{"formula": "In3GaP4", "sg": "P-43m", "xc": "PBE0", "computed minimum direct energy gap [eV]": 2.447, "lab value": "In0.75Ga0.25P (P63mc): band gap 1.6 eV (nanostructure, 10 K, photoluminescence assigned to band-to-band emission)"}
{"formula": "HfZrTi2S8", "sg": "Pm", "case": "-3.6% biaxial strain in the (001) plane", "xc": "DFT-PBEsol", "remark": "doubtful: the gap is so narrow that the bands may be inverted", "mh* (harmonic average over directions) [m_e]": 0.332}
{"formula": "VS2", "sg": "Pa-3", "case": "-1% biaxial strain in the (001) plane", "xc": "CHGNet 0.3.0 (machine-learned potential)", "V/N [Å3/atom]": 15.9}
{"formula": "ZrSiO4", "sg": "Cmmm", "case": "on the lattice of ZrGeO4", "xc": "WC", "effective mass of electrons [m_e]": 0.49}
{"formula": "MnFe2Pd3Ni6", "sg": "Pmm2", "xc": "DFT-r2SCAN", "net magnetization [Bohr magnetons per atom]": 1.29}
{"formula": "Fe3GaBi", "sg": "R-3m", "case": "+0.8% biaxial strain in the (0001) plane", "xc": "PET-OMat-S (machine-learned potential)", "strain energy Es [meV/atom]": 1.158, "average in-plane stress (tensile positive) [GPa]": 1.439}
{"formula": "hexagonal NiSe", "sg": "P63/mmc", "case": "at 3 GPa", "xc": "WC", "frequency of the lowest Γ-point optical mode (negative values denote imaginary frequencies) [cm-1]": 129.3}
{"formula": "NiCoAl2", "sg": "P4/mmm", "case": "on the lattice of RuCoAl2", "xc": "DFT-PBEsol", "net magnetization [Bohr magnetons per atom]": 0.13}
{"formula": "V2PBr", "sg": "Amm2", "case": "at 10 GPa", "xc": "DFT-PBE", "net magnetization [Bohr magnetons per atom]": 0.01}
{"formula": "cubic BaZrO3", "case": "+1.2% uniaxial strain along [001]", "xc": "rigid-ion Morse (force field)", "V/N [Å3/atom]": 14.9, "lab value": "unstrained BaZrO3 (Pm-3m): volume 14.73 Å³/atom (diffraction)"}
{"formula": "IrPdNi2Si2Ge2", "sg": "Pm", "case": "+0.75% biaxial strain in the (001) plane", "xc": "DFT-PBEsol", "electronic DOS in a window of about ±0.2 eV centered on the Fermi energy [states/eV per atom]": 0.302, "strain energy Es [meV/atom]": 1.321, "average in-plane stress (tensile positive) [GPa]": 1.974}
{"formula": "NiAg", "sg": "P-6m2", "xc": "MACE-MPA-0 (machine-learned potential)", "G_Hill [GPa]": 44.13, "isotropic Young's modulus in the Voigt–Reuss–Hill (VRH) scheme [GPa]": 118.0, "elastic constant C11 [GPa]": 201.9, "elastic constant C12 [GPa]": 109.7, "elastic constant C13 [GPa]": 67.39, "elastic constant C33 [GPa]": 195.6}
{"formula": "CoCO3", "sg": "R-3c", "xc": "DFT-PBEsol", "remark": "not the ground state", "highest spin moment of any atom [μB]": 2.503}
{"formula": "Sn4Pb9Si3", "sg": "P3m1", "xc": "PET-MAD-S 1.6 (machine-learned potential)", "bulk modulus B [GPa]": 38}
{"formula": "InGa5Sc2N8", "sg": "P-42m", "case": "+1% uniaxial strain along [001]", "xc": "GFN1-xTB (tight binding)", "strain energy Es [meV/atom]": 0.332, "uniaxial stress (tension positive) [GPa]": 0.894}
{"formula": "Nb2Se8I", "sg": "I422", "xc": "PET-OMat-S (machine-learned potential)", "frequency of the lowest Γ-point optical mode (negative values denote imaginary frequencies) [cm-1]": 31.41}
{"formula": "PdNiAs", "sg": "P-62m", "case": "+3.6% uniaxial strain along [11-20]", "xc": "AM05", "V/N [Å3/atom]": 13.6}
{"formula": "PtPb2", "sg": "P31m", "xc": "PBE+D3(BJ)", "V/N [Å3/atom]": 24.9}
{"formula": "GeSi3O8", "sg": "P3", "case": "-1.6% uniaxial strain along [0001]", "xc": "DFT (LDA)", "mh* (harmonic average over directions) [m_e]": 1.767}
{"formula": "pyrochlore Lu2Ti2O7", "case": "-2% biaxial strain in the (001) plane", "xc": "DFT-PBEsol", "strain energy Es [meV/atom]": 12.45, "average in-plane stress (tensile positive) [GPa]": -8.894}
{"formula": "La2PtSnO6", "sg": "R-3", "xc": "SevenNet-0 (machine-learned potential)", "frequency of the lowest Γ-point optical mode (negative values denote imaginary frequencies) [cm-1]": -41.52}
{"formula": "příbramite (CuSbSe2)", "case": "+3% biaxial strain in the (001) plane", "xc": "MACE-MPA-0 (machine-learned potential)", "V/N [Å3/atom]": 25.1}
{"formula": "InGa2As2Sb", "sg": "Imm2", "xc": "DFT (LDA)", "remark": "doubtful", "Debye temperature ΘD from the average sound velocity [K]": 276.4}
{"formula": "Al3SbAs2", "sg": "I-4m2", "xc": "DFT-PBEsol", "bulk modulus B [GPa]": 65}